DFT results

Measurements on BiSbSe2Te (tetradymite solid solution, R-3m) find a band gap of 0.3 eV (77 K, scanning tunneling spectroscopy). Within DFT-HSE06, BiSbSe₂Te (space group P2/m, No. 10) is found to have a calculated smallest direct gap of 0.656 eV.

ordered In₀.₇₅Al₀.₂₅As (space group P3m1, No. 156) was studied in DFT-PBEsol, where its density equals 5.195 g/cm³, its mean distance to the nearest neighbour equals 2.565 Å, its lattice constant a equals 4.224 Å, its lattice constant c equals 13.89 Å and its mean distance from the As site to its 4 nearest neighbours equals 2.593 Å.

Ho2CoSi2 (space group C2/m) was studied in DFT-PBE, where its volume equals 19 Å³/atom.

A freestanding sheet of SnSb₂Te₄ (strained +3% along both in-plane axes) was studied in PET-MAD-S 1.6 (machine-learned potential), where its energy relative to the unstrained cell equals 9.818 meV/atom and its mean in-plane stress, positive in tension equals 2.122 N/m.

Within DFT-PBE, a freestanding sheet of TiSTe (strained -1% along both in-plane axes) is found to have an energy relative to the unstrained cell of 1.649 meV/atom and a mean in-plane stress, positive in tension of -0.699 N/m.

Ga₃Al₃P₅As (space group Pmm2, No. 25) was studied in GFN1-xTB (tight binding), where its volume equals 22 Å³/atom.

Within DFT-PBEsol, PtNiGe2 (space group P21/m) is found to have a density of states within about 0.2 eV of the Fermi level of 0.351 states/eV per atom.

Within DFT-PBEsol, ordered MnSe₀.₅Te₀.₅ (space group P2/m, No. 10) (ε_[001] = -1.5%, uniaxial) is found to have a largest spin moment on one atom of 4.229 μB.

cubic strontium molybdate(IV) was studied in DFT-r2SCAN, where its bulk modulus equals 200 GPa.

MnCoB4 (space group Pmm2) (+2.4% biaxial strain in the (001) plane) was studied in DFT-PBEsol (remark: doubtful), where its energy relative to the unstrained cell equals 16.63 meV/atom.

ordered SrHf₀.₅Ti₀.₅O₃ (space group Amm2, No. 38) (ε_[100] = -1.2%, uniaxial) was studied in MACE-MPA-0 (machine-learned potential), where its energy relative to the unstrained cell equals 1.482 meV/atom and its uniaxial stress, positive in tension equals -2.951 GPa.

Within DFT-PBE, scandium aluminate (ScAlO₃) (space group R3, No. 146) (R3-ordered, unlike-pair fraction 50%) is found to have a formation energy of -3.2 eV/atom.

Experiment gives FePt (P4/mmm) an ordered moment of 2.8 μB (for Fe, by neutron diffraction, on a bulk sample). Within DFT-PBE, L10 iron platinum (-0.5% isotropic strain within the (001) plane) is found to have a density of states within about 0.2 eV of the Fermi level of 0.655 states/eV per atom, a mean Fermi velocity of 5.169 10⁵ m/s, a spin polarisation near the Fermi level of -39.81 %, a largest spin moment on one atom of 2.912 μB, an energy relative to the unstrained cell of 0.600 meV/atom and a mean in-plane stress, positive in tension of -1.494 GPa.

Within DFT-PBEsol, Si₂CGe (space group Pmn2₁, No. 31) ([001]–[010] shear strain: +1.2%) is found to have a mean distance to the nearest neighbour of 2.016 Å, a shortest distance from Si to its first shell of neighbours of 1.906 Å and a longest distance from Si to its first shell of neighbours of 1.982 Å.

Measurements on ZnSe (F-43m) find a highest zone-centre phonon of 207 cm⁻¹ (zincblende, Raman scattering). Within DFT-PBEsol, sphalerite zinc selenide (remark: without LO-TO splitting) is found to have a highest zone-center phonon of 210 cm-1.

ordered W₀.₅Mo₀.₅O₃ (space group Pmm2, No. 25) was studied in DFT-PBE, where its lattice constant a equals 3.791 Å, its lattice constant b equals 7.535 Å, its lattice constant c equals 4.040 Å, its density equals 5.408 g/cm³ and its mean distance to the nearest neighbour equals 1.825 Å.

ScVSiGe (space group Pmc2₁, No. 26) was studied in DFT-PBE, where its density of states within about 0.2 eV of the Fermi level equals 0.401 states/eV per atom.

When unstrained BiSe (Fm-3m) is measured, the volume is 26.87 Å³/atom (diffraction). nevskite (bismuth monoselenide) (space group P3̄m1, No. 164) (+1% isotropic strain within the (0001) plane) was studied in PBE+D3(BJ), where its volume equals 29 Å³/atom.

Within DFT-r2SCAN, ordered Sn₀.₆₂₅Si₀.₃₇₅ (space group P4̄3m, No. 215) is found to have a lowest optical phonon at the zone centre (negative if imaginary) of 56.52 cm⁻¹.

Pb₃S₂Se (space group P3̄m1, No. 164) (ε_[0001] = +1.5%, uniaxial) was studied in DFT-r2SCAN, where its calculated band gap equals 0.6 eV.

Within rSCAN, CdCoAsCl (space group R3m, No. 160) (P = 1 GPa) is found to have a density of states within about 0.2 eV of the Fermi level of 0.412 states/eV per atom and a mean Fermi velocity of 2.772 10⁵ m/s.

ordered TaW₀.₅Mo₀.₅Se₄ (space group Pmm2, No. 25) (+1.2% isotropic strain within the (010) plane) was studied in PBE+D3(BJ), where its volume equals 21 Å³/atom.

Within PET-OMAD-S (machine-learned potential), ordered YSc₀.₅In₀.₅N₂ (space group Cm, No. 8) is found to have a volume of 13 Å³/atom.

intermetallic NbRuCo₂ (space group P4/mmm, No. 123) was studied in DFT-PBEsol, where its lowest optical phonon at the zone centre (negative if imaginary) equals 162.9 cm⁻¹.